First-principles data

In experiments on CrN (Fm-3m), the ordered moment is 2.4 μB (for Cr, in the orthorhombic phase below the Néel point, by neutron diffraction). BLYP gives rock-salt CrN (Fm-3m) a Cr spin moment of 2.13 μB.